With HSE, we obtain for triclinic SnSbF7 (space group P-1, No. 2) a calculated VBM–CBM gap of 4.63 eV.
With r2SCANh, we obtain for monoclinic Ag7Cu8InAl16S32 (space group Cm, No. 8) a calculated VBM–CBM gap of 1.70 eV.
Calculations on trigonal CaAs2O6 (space group P-31m, No. 162) with SCAN yield a calculated VBM–CBM gap of 4.38 eV.
When SrSb2O6 (P-31m) is measured, the band gap is 5.0 eV (powder, optical). With HSE, we obtain for PbSb2O6-type strontium metaantimonate (space group P-31m, No. 162) a calculated VBM–CBM gap of 4.88 eV.
In experiments on Cu2SiS3 (Cc), the band gap is 2.56 eV (powder). With HSE, we obtain for orthorhombic Cu2SiS3 (space group Imm2, No. 44) a calculated VBM–CBM gap of 1.22 eV.
With HSE, we obtain for monoclinic La3Zn3SbAs2O3 (space group C2/m, No. 12) a calculated VBM–CBM gap of 1.40 eV.
With r2SCAN+rVV10, we obtain for K3AsO3 (space group P213) a calculated VBM–CBM gap of 4.10 eV.
Calculations on orthorhombic KLiC2 (space group Pmmn, No. 59) with HSE yield a calculated VBM–CBM gap of 5.09 eV.
With DD-r2SCANH with spin-orbit coupling, we obtain for Zn2Al3Sb3Te2 (space group Cmc21) a calculated VBM–CBM gap of 1.90 eV.
With HSE, we obtain for tetragonal RbKTl2Te4 (space group I422, No. 97) a calculated VBM–CBM gap of 0.71 eV.
Calculations on orthorhombic LaTiS3 (space group Pnma, No. 62) with r²SCAN yield a calculated VBM–CBM gap of 0.19 eV.
With HSE, we obtain for monoclinic Hf7Ge16SiO48 (space group P2, No. 3) a calculated VBM–CBM gap of 5.66 eV.
Calculations on orthorhombic MgCd3Te4 (space group Amm2, No. 38) with r2SCAN+rVV10 yield a calculated VBM–CBM gap of 1.53 eV.
Calculations on monoclinic LaAlBr6 (space group C2/c, No. 15) with HSE yield a calculated VBM–CBM gap of 4.62 eV.
Calculations on rhombohedral Na2Pb(OH)6 (space group R-3, No. 148) with HSE yield a calculated VBM–CBM gap of 4.01 eV.
With r2SCAN+rVV10, we obtain for orthorhombic Nd4B4C4TeSe2 (space group Cmce, No. 64) (remark: 4f levels left out) a calculated VBM–CBM gap of 0.00 eV.
With HSE, we obtain for tetragonal BaLaAlTiO6 (space group P4_2/mmc, No. 131) a calculated VBM–CBM gap of 4.40 eV.
With DD-r2SCANH with spin-orbit coupling, we obtain for orthorhombic CsCdThPSe2 (space group Cmcm, No. 63) a calculated VBM–CBM gap of 2.59 eV.
With r2SCAN+rVV10, we obtain for alluaudite-type NaCdIn2(PO4)3 a calculated VBM–CBM gap of 3.97 eV.
Calculations on tetragonal Sr7PbS8 (space group P4/mmm, No. 123) with HSE yield a calculated VBM–CBM gap of 2.93 eV.
With HSE, we obtain for orthorhombic Cu2MgTiO4 (space group Pmn2_1, No. 31) a calculated VBM–CBM gap of 2.48 eV.
Calculations on orthorhombic Cd2(CO3)F2 (space group Pbcn, No. 60) with HSE yield a calculated VBM–CBM gap of 4.13 eV.
When PbO (Pbcm) is measured, the band gap is 2.67 eV (orthorhombic, 300 K, indirect). Calculations on β-lead(II) oxide (space group Pbcm, No. 57) with HSEsol yield a calculated VBM–CBM gap of 2.99 eV.
Calculations on tetragonal Hf2SnO6 (space group P4_2/mnm, No. 136) with HSE yield a calculated VBM–CBM gap of 4.71 eV.
Calculations on tetragonal Rb2NaNbF6 (space group I4/mmm, No. 139) with HSE yield a calculated VBM–CBM gap of 2.20 eV.
With HSE, we obtain for orthorhombic In4Ga2O9 (space group Cmcm, No. 63) a calculated VBM–CBM gap of 2.98 eV.
Calculations on monoclinic Na5SrGeSb5(PO4)12 (space group P2/m, No. 10) with HSE yield a calculated VBM–CBM gap of 4.72 eV.
Calculations on rhombohedral KYMgCdSe2S2 (space group R3m, No. 160) with r²SCAN yield a calculated VBM–CBM gap of 2.41 eV.
With HSE, we obtain for tetragonal PbSn2O6 (space group P4_2/mnm, No. 136) a calculated VBM–CBM gap of 1.69 eV.
Calculations on rhombohedral RbHfAsS (space group R3m, No. 160) with r²SCAN yield a calculated VBM–CBM gap of 0.69 eV.
Calculations on rhombohedral Zn2Ni(BF4)2F6 (space group R-3, No. 148) with HSE yield a calculated VBM–CBM gap of 3.36 eV.
Calculations on tetragonal Cu3Ga4Se8 (space group I-4m2, No. 119) with r2SCAN+rVV10 yield a calculated VBM–CBM gap of 0.00 eV.